HSE gives GaAl2Sb3 in Immm a volume of 22.8 Å3/atom.
HSE gives cubic Ga3AlPt4Ge4 in P-43m (ε_[001] = -1%, uniaxial) a volume of 17.6 Å3/atom.
SevenNet-0 (machine-learned potential) predicts that Mg3Zn3GeSe8 in C2/m has a volume of 21.3 Å3/atom.
HSE06+D3(BJ) predicts that rhombohedral NiIrSr2 in R3m has a volume of 28.2 Å3/atom.
PET-OMat-S (machine-learned potential) gives tetragonal magnesium boron nitride in P4/mmm (initial space group P4/mmm) a volume of 10.9 Å3/atom. In the lab, Mg3BN3 (P63/mmc) shows a volume of 12.46 Å³/atom (diffraction).
HSE06+D3(BJ) predicts that ZrSe5 in Cmcm (-1.6% uniaxial strain along [001]) has a volume of 24.3 Å3/atom.
rVV10 gives tetragonal CdInF2Cl in P4mm a volume of 22.7 Å3/atom.
GGA-PBEsol gives orthorhombic AlZn2AuLa in Imm2 a volume of 19.8 Å3/atom.
GGA-PBEsol predicts that Ti2Co in I4/mmm (at 4 GPa) has a volume of 13.4 Å3/atom. Measurements on Ti2Co (Fd-3m) at ambient pressure find a volume of 12.70 Å³/atom (diffraction).
r²SCAN gives hexagonal GaRhTi in P63/mmc a volume of 14.5 Å3/atom.
rev-vdW-DF2 predicts that AuAs in P4/nmm has a volume of 19.6 Å3/atom.
GGA-PBEsol predicts that monoclinic La6P2Se3S in C2 has a volume of 26.6 Å3/atom.
r²SCAN gives orthorhombic gallium sesquisulfide in Imm2 a volume of 21.9 Å3/atom. In the lab, Ga2S3 (Cc) shows a volume of 21.34 Å³/atom (294 K, diffraction).
AM05 gives tetragonal Ga2Zn2Y in I4/mmm (at p = 1.5 GPa) a volume of 17.3 Å3/atom.
r²SCAN predicts that In2O3 in C2/m has a volume of 12.2 Å3/atom. In experiments on In2O3 (R-3c), the volume is 12.61 Å³/atom (diffraction).
GGA-PBEsol gives trigonal Ge7Sn9 in P3m1 a volume of 29.4 Å3/atom.
HSE gives monoclinic ZnAg2SiSe2S2 in C2 a volume of 22.6 Å3/atom.
rVV10 predicts that Te4As3PI4 in P3m1 (+0.8% uniaxial strain along [1-100]) has a volume of 32.5 Å3/atom.
PET-OMAD-S (machine-learned potential) predicts that trigonal Rh9TiHf2 in P-3m1 has a volume of 14.4 Å3/atom.
GGA-PBEsol predicts that tetragonal lithium peroxide in P42/mnm (ε_biax = -3% in the (001) plane) has a volume of 9.3 Å3/atom. In experiments on unstrained LiO (P63/mmc), the volume is 8.47 Å³/atom (diffraction).
PET-MAD-S 1.6 (machine-learned potential) gives Al5AsSb4 in Imm2 (at 2 GPa) a volume of 27.2 Å3/atom.
r²SCAN gives rhombohedral RuLiBr6 in R-3 (remark: not the ground state) a volume of 26.8 Å3/atom.
rigid-ion Morse (force field) predicts that cubic TiZr3O8 in P-43m (ε_biax = -0.8% in the (001) plane) has a volume of 10.9 Å3/atom.
LDA predicts that orthorhombic As2Te5 in Fdd2 has a volume of 33.8 Å3/atom.